Computed values

## CaNiF₆ in R-3, #148, +2.4% biaxial strain parallel to (11-20)
hybrid DFT (HSE06) results
onset of the high-absorption region (α ≥ 10/μm): 4.533 eV
589 nm reflectivity: 5.885 %
n at 589 nm: 1.641
extinction coefficient k at 589 nm: 0.000
n at 193 nm: 2.202
extinction coefficient k at 193 nm: 0.014

## UFeS₃ in Cmcm, #63, +0.8% [001] uniaxial strain
DFT (PBEsol) results
V/N: 15.9 Å³ per atom

## Pt₃Fe₃Cu₂ in Cmmm, #65
DFT (PBEsol) results
V/N: 13.0 Å³ per atom

## RuPt4Ni3 in I4/mmm
r²SCAN+SOC results
density of states N(E) averaged over approximately EF ± 0.2 eV: 1.226 states/eV per atom
largest single-site spin moment (m_max): 1.140 μ_B
magnitude of the largest atomic orbital magnetic moment: 0.062 μ_B

## ZnBi2O6 in Pnnm
DFT (r2SCAN) results
directionally averaged hole effective mass (harmonic mean): 3.194 m_0

## Ba3Sr2CaO6 in C2
hybrid DFT (HSE06) results
cell parameter a: 6.516 Å
unit cell dimension b: 11.24 Å
unit-cell parameter c: 6.453 Å
crystallographic density Dx: 5.377 g/cm^3
mean nearest-neighbor separation: 2.535 Å
interaxial angle β in the conventional cell: 109.1 deg

## HfFeSi in P4/nmm, #129
DFT (r2SCAN) results
V/N: 14.9 Å³ per atom

## ScAs in P63/mmc, on the lattice of ScSb
revTPSS results
density of states N(E) averaged over approximately EF ± 0.2 eV: 0.167 states/eV per atom
mean Fermi velocity ⟨vF⟩: 3.953 10⁵ m/s

## CaNi₂Pd₂In₆ in Amm2, #38
DFT (r2SCAN) results
density of states N(E) averaged over approximately EF ± 0.4 eV: 0.400 states/eV per atom

## Pd₃Ag₂ in P4/mmm, #123, +2% biaxial strain in (001), no Poisson relaxation
r²SCAN+SOC results
density of states N(E) averaged over approximately EF ± 0.2 eV: 0.776 states/eV per atom

## GeTiO₃ in Amm2, #38
MACE-MPA-0 (machine-learned potential) results
lowest Γ-point phonon frequency excluding acoustic modes (imaginary reported as negative): -204.4 1/cm

## Mn4FeRu3Ni4Ga4 in P-43m, +1.5% uniaxial strain along [111]
DFT (PBEsol) results
net magnetization: 1.00 μ_B/atom

## V₃MoN₂ in P3m1, #156
hybrid DFT (HSE06) results
bulk modulus B0: 280 GPa

## C₆H₂F₄O₂ in P2₁/c, #14, at a pressure of 1.5 GPa
HSE06+D3 results
cell parameter a: 6.417 Å
unit cell dimension b: 4.558 Å
unit-cell parameter c: 9.900 Å
crystallographic density Dx: 2.196 g/cm^3
mean nearest-neighbor separation: 1.239 Å
distance from hydrogen to the closest atom in its first coordination shell: 0.986 Å

## Rb3TaSeTe3 in Cmc21, Cm order with 40% unlike pairs
DFT (PBEsol) results
V/N: 39.9 Å³ per atom

## Ba₆Se₄S in C2/m, #12, -2% biaxial strain parallel to (100)
DFT (PBEsol) results
E(ε) − E(0): 5.414 meV per atom
avg. in-plane stress (+ = tension): -1.097 GPa

## Nb₂Cu in P6₃/mmc, #194
DFT (PBEsol) results
V/N: 15.6 Å³ per atom

## AgGa2PSe2 in I-4m2
TASK results
median optical transition energy E_med: 5.783 eV

## SiI₃F in Pnma, #62, at a pressure of 4.5 GPa
DFT-LDA results
electron band mass: 0.71 m_0

## BiSbOS₂ in P4/nmm, #129
rev-vdW-DF2 results
remark: without LO-TO splitting
ω_max(Γ): 467 1/cm

## BaLuCuFeO₅ in P4mm, #99, +1.5% [110] uniaxial strain
hybrid DFT (HSE06) results
remark: not the ground state
calculated Eg: 0.00 eV

## Pb2STe in R3m, +1% biaxial strain in the (0001) plane
DFT (PBEsol) results
calculated lowest direct band-gap energy E_dir: 0.461 eV

## TeAs₂ in P-3m1, #164, at a pressure of 1 GPa
MN12-SX results
calculated Eg: 0.00 eV

## monoclinic Cu₂SiS₃
PBEsol+D3(BJ) results
calculated Eg: 1.22 eV
experimental value: band gap 2.56 eV (powder)

## LiCuZnHfS₄ in P222, #16, +2% [010] uniaxial strain, lateral dimensions fixed
HLE16 results
calculated lowest direct band-gap energy E_dir: 2.005 eV

## CsYbBr₃ in Pm-3m, #221
hybrid DFT (HSE06) results
VRH shear modulus G: 12.93 GPa
isotropic Young's modulus in the Voigt–Reuss–Hill (VRH) scheme: 32.64 GPa
c11: 51.18 GPa
c12: 8.67 GPa
c44: 9.16 GPa
VRH Poisson's ratio: 0.262

## Pb₂SnSi₃C₆ in P1, #1
DFT (r2SCAN) results
formation enthalpy: 0.81 eV atom⁻¹

## H₄SnNBr₃ in R3, #146
DFT (r2SCAN) results
directionally averaged hole effective mass (harmonic mean): 0.349 m_0

## Ir₆Al₅Si in Cmmm, #65
HSEsol results
calculated Eg: 0.00 eV

## orpiment (diarsenic trisulfide), -1% biaxial strain parallel to (010)
HSE06+D3(BJ) results
calculated Eg: 2.73 eV
experimental value: unstrained As2S3 (monoclinic, P21/c): band gap 2.5 eV

## Ga₃Al₃N₅Sb in Pmm2, #25
MS2 results
calculated Eg: 0.00 eV

## Y₂BiTe in Imma, #74
SevenNet-0 (machine-learned potential) results
bulk modulus B0: 56 GPa